Task: estimate the DFT-LDA result for cubic SrTiO3 in Pm-3m.
Answer: volume per atom 11.5 Å3/atom
Measurements on it find a volume of 11.85 Å³/atom (diffraction).

Q: What does PET-MAD-S 1.6 (machine-learned potential) give for fcc aluminum (P = 8 GPa)?
A: The volume per atom is 14.7 Å3/atom.
Experiment gives Al (Fm-3m) at ambient pressure a volume of 16.41 Å³/atom (diffraction).

Task: estimate the PET-MAD-S 1.6 (machine-learned potential) result for Co3Ti3Ge2Si in P-6, hexagonal.
Answer: volume per atom 13.3 Å3/atom

Q: What does GGA-PBE give for tin dioxide (SnO2) in I-42d, tetragonal?
A: The volume per atom is 23.0 Å3/atom.
Experiment gives SnO2 (P42/mnm) a volume of 11.97 Å³/atom (diffraction).

Task: estimate the revPBE result for VWC2 in Pmm2, orthorhombic.
Answer: volume per atom 10.1 Å3/atom

Q: What does GGA-PBEsol give for HfFe2SrO6 in R32, rhombohedral?
A: The volume per atom is 10.6 Å3/atom.

Task: estimate the GGA-PBEsol result for ordered Hf0.5Ti0.5Se2 in Cmmm, orthorhombic (uniaxial strain ε = +1.5% along [100]).
Answer: volume per atom 23.9 Å3/atom

Task: estimate the r²SCAN result for In2NaSr in Fm-3m, cubic.
Answer: volume per atom 29.8 Å3/atom

Task: estimate the Stillinger-Weber (force field) result for Cd3ZnTe2Se2 in Cmm2 (-0.75% uniaxial strain along [010]).
Answer: volume per atom 29.2 Å3/atom

Task: estimate the GGA-PBEsol result for AlInO3 in R3m, rhombohedral (biaxial ε∥ = -2.25%, (10-10) plane).
Answer: volume per atom 10.8 Å3/atom

Q: What does GGA-PBE give for ordered Si1.5Ge1.5N4 in Pm, monoclinic (biaxial ε∥ = -2.4%, (001) plane)?
A: The volume per atom is 11.3 Å3/atom.

Task: estimate the PET-OMAD-S (machine-learned potential) result for Ni2InBi in Pmn21.
Answer: volume per atom 17.0 Å3/atom

Task: estimate the GGA-PBE result for SnSi4C5 in Imm2.
Answer: volume per atom 11.5 Å3/atom

Q: What does rigid-ion Morse (force field) give for SnTiBa2O6 in Amm2, orthorhombic (remark: doubtful)?
A: The volume per atom is 13.4 Å3/atom.

Q: What does EAM (force field) give for CoPdNi in P3m1 (+3% biaxial strain in the (11-20) plane)?
A: The volume per atom is 13.0 Å3/atom.

Q: What does DFT-LDA give for CuBSi in P63/mmc, hexagonal?
A: The volume per atom is 11.4 Å3/atom.

Q: What does GGA-PBEsol give for germanium carbide (GeC) in P63/mmc, hexagonal?
A: The volume per atom is 10.5 Å3/atom.

Task: estimate the CHGNet 0.3.0 (machine-learned potential) result for W3TaC2 in P63/mmc, hexagonal (P = 4 GPa).
Answer: volume per atom 12.7 Å3/atom

Q: What does PBE+D3(BJ) give for TaMoSe4 in P-6m2, hexagonal?
A: The volume per atom is 20.5 Å3/atom.

Q: What does rVV10 give for MoHf3S8 in P-3m1, trigonal?
A: The volume per atom is 21.6 Å3/atom.

Task: estimate the PET-OMAD-S (machine-learned potential) result for PbSn in Fm-3m, cubic.
Answer: volume per atom 30.2 Å3/atom

Q: What does GGA-PBEsol give for epsilon-tantalum nitride in P-62m, hexagonal (uniaxial strain ε = -0.8% along [0001])?
A: The volume per atom is 11.2 Å3/atom.
Measurements on unstrained TaN (P-62m) find a volume of 11.34 Å³/atom (diffraction).

Q: What does GGA-PBE give for GeSi3 in R3m (+2% biaxial strain in the (0001) plane)?
A: The volume per atom is 21.9 Å3/atom.

Task: estimate the MACE-MPA-0 (machine-learned potential) result for Ni2PtFe9 in P4/mmm, tetragonal.
Answer: volume per atom 12.2 Å3/atom